DFT results

formula; symmetry; system; functional; remark; result; experiment
GeC4Si3; P3m1; -; GFN1-xTB (tight binding); -; hole mass (harmonic mean over directions) 0.946 m_e; -
antiperovskite MgCNi3; -; at 6 GPa; PBE; -; "density of states within about 0.2 eV of the Fermi level 0.862 states/eV per atom; Drude plasma energy (mean over directions) 3.365 eV; resistivity times mean free path, ρλ (mean over directions) 11.12 10⁻¹⁶ Ω m²"; MgCNi3 (Pm-3m) at ambient pressure: plasma energy 2.11 eV (polycrystal, 300 K, Drude-Lorentz fit to infrared conductivity)
BiScO3; Cm, monoclinic; -; PBEsol; -; "density 7.284 g/cm³; mean distance to the nearest neighbour 2.119 Å; lattice constant a 13.22 Å; lattice constant b 3.309 Å; lattice constant c 7.042 Å; β of the conventional cell 116.6 °"; -
AlB7N8; Cmm2; -1.5% uniaxial strain along [100], other dimensions held; PBE+D3(BJ); -; calculated band gap 4.04 eV; -
ScY2Ba4SbSe10; Cm, monoclinic; -; PET-OMat-S (machine-learned potential); without LO-TO splitting; highest zone-center phonon 300 cm⁻¹; -
ordered Ga0.75Al0.25N; Cm, monoclinic; -1.2% uniaxial strain along [001]; GLLB-SC; -; calculated band gap 3.92 eV; Ga0.75Al0.25N (alloy): optical gap 4.2 eV (film, nanostructure, 10 K, approximate absorption edge, waveguide layer in GaN quantum dot heterostructure, photoluminescence excitation)
BaSrHf2O6; P4/mmm; at 6 GPa; PBE; -; calculated band gap 3.73 eV; -
PtRu7; Im-3m, cubic; on the lattice of Ru7Co; PBEsol; -; calculated band gap 0.00 eV; -
ZrTaCSi; R3m; at 16 GPa; PBE; -; volume 14.0 Å³ per atom; -
ordered Ga0.5Al0.5P0.5Sb0.5; R3m, rhombohedral; -; HSE06@PBE; -; calculated band gap 0.89 eV; -
2H-tungsten ditelluride; -; -; LDA; doubtful: it includes the strain energy of another functional's geometry; formation energy 0.00 eV per atom; WTe2 (Pmn21): formation enthalpy -38 kJ/mol (single crystal, 298.15 K, fluorine combustion calorimetry)
AlGaO3; R32, rhombohedral; +3% shear strain between [11-20] and [1-100]; PBEsol; -; electron effective mass 0.31 electron masses; -
MnGa2Si; Fm-3m, cubic; on the lattice of Ni2MnSi; PBEsol; -; magnetic moment 0.08 μB per atom; -
AuPdGe2; Pmn21, orthorhombic; -; PBEsol; -; formation energy -0.22 eV per atom; -
CuCo; P-6m2, hexagonal; +1.6% biaxial strain in the (10-10) plane; PBE; -; volume 11.7 Å³ per atom; -
Mn4InAlB4; Cmmm; no spin; AM05; doubtful: it includes the strain energy of another functional's geometry; energy relative to the ferromagnetic start 0.05 meV per Mn atom; -
Al12W; Im-3, cubic; -; MACE-MPA-0 (machine-learned potential); -; formation energy -0.08 eV per atom; -
Zn3Ag3Au2; P4mm, tetragonal; -; PET-MAD-S 1.6 (machine-learned potential); without LO-TO splitting; highest zone-center phonon 164 cm⁻¹; -
NiPdRh4S8; F-43m; -1.2% biaxial strain in the (001) plane; PBE; -; "density of states within about 0.4 eV of the Fermi level 0.613 states/eV per atom; energy relative to the unstrained cell 2.568 meV/atom; mean in-plane stress, positive in tension -1.852 GPa"; -
SnMgO2; P4mm, tetragonal; -; GW (G0W0 from PBE); -; calculated band gap 2.65 eV; -
ordered Si0.5Ge0.5; P63mc, hexagonal; -4.5% biaxial strain in the (0001) plane; LDA; -; "energy relative to the unstrained cell 61.26 meV/atom; mean in-plane stress, positive in tension -11.12 GPa"; -
AlYN2; P3m1, trigonal; -; PBEsol; -; calculated smallest direct gap 2.396 eV; -
BAlN2; P-4m2; -; MACE-MPA-0+D3(BJ) (machine-learned potential); -; volume 8.0 Å³ per atom; -
molybdenum sulfide selenide; C2/m, monoclinic; +2% biaxial strain in the (100) plane, other dimensions held; LDA; doubtful; electron effective mass 0.69 electron masses; -